Calculations on intermetallic Pd3Ag2Au (space group P21/m, monoclinic) with r2SCAN yield an atomic volume of 16.1 A^3/atom.

With r2SCAN+U, we obtain for Cu2MgMn3O8 (space group P4332) an atomic volume of 10.2 A^3/atom.

With r2SCAN, we obtain for Y6P2Se3S (space group C2/m) an atomic volume of 23.2 A^3/atom.

With r2SCAN+rVV10, we obtain for Li2BaGeTeS3 (space group Cm, monoclinic) an atomic volume of 24.5 A^3/atom.

With r2SCAN, we obtain for intermetallic SrPdSn2 (space group R-3m, rhombohedral) an atomic volume of 26.6 A^3/atom.

Calculations on the calcium scandium selenide CaSc2Se4 (space group Fd-3m, cubic) with r2SCAN+rVV10 yield an atomic volume of 27.1 A^3/atom.

Calculations on intermetallic MnPd3Ag2 (space group Cmmm, orthorhombic) with r2SCAN yield an atomic volume of 15.7 A^3/atom.

With r2SCAN, we obtain for the strontium cadmium silicide SrCdSi (space group P63/mmc, hexagonal) an atomic volume of 26.5 A^3/atom.

Calculations on V6Cr3Mn (space group P21/m) with r2SCAN yield an atomic volume of 12.7 A^3/atom.

With r2SCAN+U, we obtain for Na2PuSnCl8 (space group P2/m) an atomic volume of 28.1 A^3/atom.

Calculations on MgFeVMo3O14 (space group P21, monoclinic) with r2SCAN+U yield an atomic volume of 14.7 A^3/atom.

Calculations on the nickel platinum selenide Ni4PtSe8 (space group C2/m, monoclinic) with r2SCAN yield an atomic volume of 18.7 A^3/atom.

With r2SCAN+rVV10, we obtain for BaYCuSe3 (space group Cmcm) an atomic volume of 25.5 A^3/atom.

Calculations on the potassium lead actinium chloride KPbAcCl6 (space group P42nm, tetragonal) with r2SCAN+rVV10 yield an atomic volume of 35.1 A^3/atom.

Calculations on Ta3VRu (space group C2/m) with r2SCAN yield an atomic volume of 16.1 A^3/atom.

Calculations on CH6N2OS (space group P21/c, monoclinic) with r2SCAN+rVV10 yield an atomic volume of 9.3 A^3/atom.

Calculations on intermetallic La8Rh2IrPt (space group P2/m, monoclinic) with r2SCAN yield an atomic volume of 33.8 A^3/atom.

With r2SCAN, we obtain for intermetallic Zr2Au6Al (space group C2/m, monoclinic) an atomic volume of 18.2 A^3/atom.

Calculations on the rubidium calcium plutonium sulfide Rb3CaPu2S6 (space group C2/m, monoclinic) with r2SCAN+rVV10 yield an atomic volume of 27.8 A^3/atom.

Calculations on RbRu2O8 (space group R-3m) with r2SCAN yield an atomic volume of 17.4 A^3/atom.

With r2SCAN, we obtain for ordered Mg0.8Zn0.2 (space group I4/m, tetragonal) an atomic volume of 20.6 A^3/atom.

With r2SCAN, we obtain for the strontium platinum iridium nitride Sr2PtIrN2 (space group Pmmm, orthorhombic) an atomic volume of 18.7 A^3/atom.

As measured, CaCO3 (Ama2) has a volume of 12.22 Å³/atom (diffraction). Calculations on vaterite calcium carbonate (Ama2 model) with r2SCAN yield an atomic volume of 12.2 A^3/atom.

Calculations on Li3Hg2PtO6 (space group C2/m) with r2SCAN yield an atomic volume of 11.6 A^3/atom.

With r2SCAN, we obtain for the barium zinc silicide Ba4Zn3Si (space group Pmm2, orthorhombic) an atomic volume of 33.8 A^3/atom.

With r2SCAN, we obtain for intermetallic CoRuIr (space group Cmcm, orthorhombic) an atomic volume of 13.0 A^3/atom.

Calculations on Mn6CN2 (space group P-31m, trigonal) with r2SCAN yield an atomic volume of 10.9 A^3/atom.

With r2SCAN, we obtain for intermetallic Mg2Ag7Al2 (space group Imm2, orthorhombic) an atomic volume of 17.4 A^3/atom.

With r2SCAN+U, we obtain for the magnesium iron oxide Mg6FeO8 (space group Fm-3m, cubic) an atomic volume of 9.7 A^3/atom.

With r2SCAN, we obtain for intermetallic Ni3Pd12Zn (space group P4/mmm, tetragonal) an atomic volume of 14.1 A^3/atom.

With r2SCAN, we obtain for GaAl2 (space group Pnma) an atomic volume of 16.3 A^3/atom.

With r2SCAN, we obtain for intermetallic TiCu4ZnAl2 (space group P4/mmm, tetragonal) an atomic volume of 13.2 A^3/atom.